Crystal, Space group, Functional, Volume [Å³ per atom], expt.
NaTi2O4, Imm2, r2SCAN meta-GGA, 12, NaTi2O4 (Pnma): volume 10.51 Å³/atom (diffraction)